Computed values

Cs2NbBr6 [C2/m]
functional: MS-B86bl
remark: doubtful: it includes the strain energy of another functional's geometry
E_form: -1.3 eV atom⁻¹

Au₅Sn [#155], biaxially strained by +3% in the (0001) plane, cell otherwise fixed
functional: PET-OMat-S (machine-learned potential)
E(ε) − E(0): 21.51 meV atom⁻¹
avg. in-plane stress (+ = tension): 5.496 GPa

21R-silicon carbide
functional: GFN1-xTB (tight binding)
electron band mass: 0.57 m₀
observed: SiC (phase not stated): electron mass 0.6 m_e

Ba₂TbSbO₆ [#225]
functional: r2SCAN
mean atomic volume: 15 A^3/atom
observed: volume 15.09 Å³/atom (diffraction)

HfFe₂Sn₃ [#65]
functional: LAK
near-Fermi-level density of states (DOS, window half-width ≈ 0.2 eV): 0.692 states/eV per atom

Fe5Pt6Pd [Cmmm]
functional: PET-OMat-S (machine-learned potential)
shear modulus (VRH average): 78.02 GPa
Young's modulus (Voigt–Reuss–Hill average): 205.2 GPa
isotropic Poisson ratio (VRH): 0.315
aggregate compressional wave velocity V_P: 4.375 km/s
shear sound speed (polycrystalline): 2.274 km/s
elastic Debye temperature θ_D: 312.3 K

Au₂NiSn [#129]
functional: PBEsol
calculated electronic band gap: 0.0 eV

BiPOS₂ [#129], external pressure of 1 GPa
functional: rev-vdW-DF2
mean atomic volume: 18 A^3/atom

Ti2AlC MAX phase [P63/mmc], -2% uniaxial strain along [0001]
functional: PBEsol
near-Fermi-level density of states (DOS, window half-width ≈ 0.2 eV): 0.325 states/eV per atom
E(ε) − E(0): 4.593 meV atom⁻¹
uniaxial tensile stress (negative in compression): -5.477 GPa

elpasolite Cs₂NaYbF₆
functional: HSE06
remark: doubtful
harmonic mean of the directional hole effective masses: 8.635 m₀

Cr₂OTeCl₂ [#59], external pressure of 1 GPa
functional: v2-sregTM
net magnetization: 1.1 μB/atom

K2SrCd2Te4 [C2/m]
functional: sX-LDA
calculated direct band gap: 1.668 eV